First-principles data

B1 YN
functional: DFT-LDA
remark: doubtful: the gap is so narrow that the bands may be crossed or inverted
computed smallest direct gap: 0.502 eV
observed: smallest direct gap = 1.45 eV (powder, optical absorption edge)

SnSrTa2O6 [P4/mmm]
functional: DFT (PBEsol)
remark: without LO-TO splitting
top optical phonon: 677 cm-1

Mo3 S4 Te4 W1 [P3m1]
functional: rVV10
lattice constant a: 3.402 Å
lattice constant c: 26.64 Å
density: 6.905 g/cm³
mean distance to the nearest neighbour: 2.585 Å

half-Heusler TiNiSn [F-43m]
functional: DFT (PBEsol)
computed band gap: 0.4 eV

aluminum antimonide AlSb, -1.6% uniaxial strain along [110]
functional: DFT (PBE)
density: 4.144 g/cm³
mean distance to the nearest neighbour: 2.679 Å
shortest distance from Sb to its first shell of neighbours: 2.679 Å
longest distance from Sb to its first shell of neighbours: 2.691 Å
mean transverse strain: 0.388 %
observed: unstrained AlSb (F-43m): density = 4.26 g/cm³ (300 K)

yttrium aluminum gallium nitride Y4AlGaN6 [Cm]
functional: SevenNet-l3i5 (machine-learned potential)
volume: 16 Å³/atom

trigonal Te
functional: PBE+D3(BJ)
volume: 32 Å³/atom
observed: volume = 33.94 Å³/atom (diffraction)

As3 Bi1 In12 P6 Sb2 [P1]
functional: DFT (PBE)
remark: doubtful: it includes the strain energy of another functional's geometry
energy of formation: -0.2 eV/atom

calcium cadmium antimonide Ca2CdSb [Amm2], on the lattice of Ca2GaSb
functional: PBE+D3(BJ)
density of states within about 0.2 eV of the Fermi level: 0.269 states/eV per atom
mean Fermi velocity: 4.674 10⁵ m/s

CoAl intermetallic [P6_3/mmc]
functional: MS2
density of states within about 0.2 eV of the Fermi level: 0.578 states/eV per atom
spin polarisation near the Fermi level: -30.77 %
largest spin moment on one atom: 0.811 μB

wadsleyite (Mg2SiO4) [Imma], -0.5% uniaxial strain along [001]
functional: DFT (PBEsol)
energy relative to the unstrained cell: 0.167 meV/atom
uniaxial stress, positive in tension: -1.103 GPa

tungsten titanium oxide WTiO4 [Cmmm], +2.4% shear strain between [100] and [001]
functional: DFT (PBE)
computed band gap: 0.0 eV